Calculated properties

r2SCAN+rVV10 gives BaBi2Se4 (space group R-3m, rhombohedral) a formation energy per atom of -0.94 eV/atom.
DFT-LDA predicts that orthorhombic BeSiN2 (at 10 GPa) has an average volume per atom of 7.8 A^3/atom. Measurements on BeSiN2 (Pna21) at ambient pressure find a volume of 8.36 Å³/atom (diffraction).